Computed values

| Formula | Symmetry | System | Functional | Remark | Result | experimental value |
|---|---|---|---|---|---|---|
| orpiment (diarsenic trisulfide) | P2_1/c, No. 14 | biaxially strained by +1% in the (010) plane | LMBJ | - | calculated smallest direct gap 2.734 eV | unstrained As2S3 (phase not stated): smallest direct gap = 2.8 eV (single crystal, absorption) |
| orthorhombic Ca3BaS4 | Cmmm, No. 65 | - | r2SCAN meta-GGA | - | calculated smallest direct gap 2.632 eV | - |
| orthorhombic Al4SrBaS4Se4 | C222, No. 21 | - | DFT-LDA | - | calculated smallest direct gap 3.087 eV | - |
| alpha-BFO | - | strained +3.6% in shear between [0001] and [11-20] | HSE06 hybrid DFT | - | calculated smallest direct gap 3.582 eV; largest spin moment on one atom 4.057 μB; energy relative to the unstrained cell 1.447 meV/atom; shear stress 0.994 GPa | unstrained BiFeO3 (R3c): ordered moment = 3.8 μB (for Fe, approximate) |
| tetragonal Pb3MgS2SeTe | I4mm, No. 107 | -0.8% strain applied along the [110] axis | DFT (PBEsol) | - | calculated smallest direct gap 0.482 eV | - |
| rhombohedral C5N4 | R3c, No. 161 | - | HSE06+D3 | - | calculated smallest direct gap 7.683 eV | - |
| monoclinic cesium bismuth telluride | C2/m, No. 12 | biaxially strained by -1% in the (100) plane | DFT (PBEsol) | - | calculated smallest direct gap 0.379 eV | unstrained CsBi4Te6 (C2/m): band gap = 0.1 eV (powder, 295 K, infrared diffuse reflectance) |
| orthorhombic C2Cl4N3P | Cmcm, No. 63 | at p = 1 GPa | GW (G0W0 from PBEsol) | - | calculated smallest direct gap 5.843 eV | - |
| double perovskite NbLa2LiO6 | - | +1% strain applied along the [001] axis | r2SCAN meta-GGA | - | calculated smallest direct gap 4.069 eV | - |
| rhombohedral TiZr3Se8 | R-3m, No. 166 | at p = 1 GPa | HSE06+D3(BJ) | - | calculated smallest direct gap 0.490 eV | - |
| Mg2BeZn2Te5 | I-4m2 | -2.4% uniaxial strain along [110], other dimensions held | DFT (PBEsol) | - | calculated smallest direct gap 1.843 eV | - |
| triclinic C14H4Br6N4 | P-1, No. 2 | - | r2SCAN+D3(BJ) | - | calculated smallest direct gap 2.115 eV | - |
| rhombohedral Zn2Cd3STe4 | R3m, No. 160 | - | r2SCAN+rVV10 | - | calculated smallest direct gap 0.531 eV | - |
| rhombohedral Cr2SrKRbO8 | R3m, No. 160 | biaxially strained by +3% in the (0001) plane | HSE06 hybrid DFT | - | calculated smallest direct gap 4.599 eV; energy relative to the unstrained cell 5.975 meV/atom; mean in-plane stress, positive in tension 1.938 GPa | - |
| tetragonal bismuth oxytelluride | I4/mmm, No. 139 | strained +1.5% in shear between [100] and [001] | HSE06 hybrid DFT | - | calculated smallest direct gap 1.733 eV; energy relative to the unstrained cell 0.385 meV/atom; shear stress 0.404 GPa | - |
| monoclinic MoMg3N4 | C2/m, No. 12 | - | HSEsol | - | calculated smallest direct gap 3.362 eV | - |
| orthorhombic C4H11NO2Te | Pmn2_1, No. 31 | - | HSE06+D3 | - | calculated smallest direct gap 4.354 eV; hole mass (harmonic mean over directions) 1.440 m_e | - |
| CaAg2SnS4 | I-42m | - | GW (G0W0 from r2SCAN) | - | calculated smallest direct gap 2.199 eV | - |
| NiZn2O4 | Imma | - | HSE06 hybrid DFT | doubtful | calculated smallest direct gap 0.936 eV | - |
| monoclinic CuNCO | P2_1/m, No. 11 | biaxially strained by +1.5% in the (001) plane | GW (G0W0 from HSE06) | - | calculated smallest direct gap 5.434 eV | - |
| RbCuCaS2 | Cmme | - | DD-r2SCANH | - | calculated smallest direct gap 4.565 eV | - |
| Pb2ZrSnO6 | P4/mmm | - | HSE06 hybrid DFT | - | calculated smallest direct gap 3.586 eV; median energy of the optical transitions 7.644 eV | - |
| SnClI | Pnma | +0.5% uniaxial strain along [010] | HSE06@PBE | - | calculated smallest direct gap 3.119 eV | - |
| monoclinic gallium sesquisulfide | Cm, No. 8 | - | HSE06 hybrid DFT | - | calculated smallest direct gap 2.631 eV | Ga2S3 (Cc): band gap = 3.2 eV |